Computed values

Calculations on O_F (site 4 of 6) in triclinic BaBi₂F₁₂ in No. 2 (1 of 24 replaced) with SCAN+rVV10 (remark: doubtful: it includes the strain energy of another functional's geometry) yield a substitution energy of 3.09 eV.

Calculations on the (101) surface of AgBiF4 in P4/mmm (9.8 Å film) with HSE yield a mean distance to the nearest neighbour of 2.346 Å, a distance between the film's outermost nuclei of 8.322 Å and a shortest distance between two atoms of 2.208 Å.

Calculations on TbNi2Ge2 in I4/mmm with GGA-PBEsol yield a magnetic moment of 1.20 μB per atom.

Calculations on In substituting for Pb (site 2 of 4) in Pb4Cd2Se3Te3 in Cm (1 in 12) with AM05 (remark: doubtful: it includes the strain energy of another functional's geometry) yield a substitution energy of 0.37 eV.

When USb2 (P4/nmm) is measured, the ordered moment is 1.88 μB (for U). With TASK, we obtain for USb2 in P4/nmm a density of states within about 0.4 eV of the Fermi level of 1.156 states/eV per atom and a largest spin moment on one atom of 2.210 μB.

With HSE, we obtain for a film with its surfaces parallel to the (101̄0) planes of Nb₄V₂C₃ (~9 Å thick ({11-20} of the parent hexagonal lattice)) a density of states within about 0.2 eV of the Fermi level of 0.382 states/eV per atom.

With GGA-PBEsol, we obtain for a neutral Cu interstitial in Cs2NaVO4 in P21/m (32-atom cell) a net spin moment of the cell of 1 μB and a largest spin moment on one atom of 0.300 μB.

With HSE, we obtain for Li substituting for Sn (4-fold site) in Mg3CdSn2O6 in Pm (1 in 4) a calculated widest gap near the Fermi level of 1.066 eV and a calculated gap between filled and empty levels of 0.000 eV.

With r2SCAN+D3(BJ), we obtain for Na substituting for Mg in geikielite (MgTiO3) in R-3 (1 in 8) (remark: doubtful: it includes the strain energy of another functional's geometry) a substitution energy of 4.82 eV.

Calculations on Ga_Sn (site 2 of 2) in tetragonal Pd₁₅AgSn₄ in No. 123 (1 of 8 replaced) with r2SCAN+SOC yield a density of states within about 0.4 eV of the Fermi level of 0.639 states/eV per atom.

Calculations on orthorhombic Nb₂Pd in No. 69 with GGA-PBEsol yield a density of states within about 0.4 eV of the Fermi level of 0.747 states/eV per atom.

With GGA-PBEsol, we obtain for Mn4Co5Ni in P4/mmm a magnetic moment of 1.75 μB per atom.

With r²SCAN, we obtain for Ca_La in orthorhombic La₂Ir₄GaSi₃ in No. 21 (1 of 6 replaced) a density of states within about 0.4 eV of the Fermi level of 0.491 states/eV per atom.

With rev-vdW-DF2, we obtain for an isolated sheet of monoclinic ordered HfS₁.₅Te₀.₅ in No. 6 (thickness 1 layer) a density of states within about 0.2 eV of the Fermi level of 0.113 states/eV per atom.

With v2-sregTM, we obtain for rhombohedral YScSe₂ in No. 160 a density of states within about 0.4 eV of the Fermi level of 0.466 states/eV per atom.

With DFT-LDA, we obtain for the (112̄0) surface plane of rhombohedral WSiC₂ in No. 160 (7.7 Å thick film) (remark: doubtful: it includes the strain energy of another functional's geometry) a surface energy of 2.41 J/m².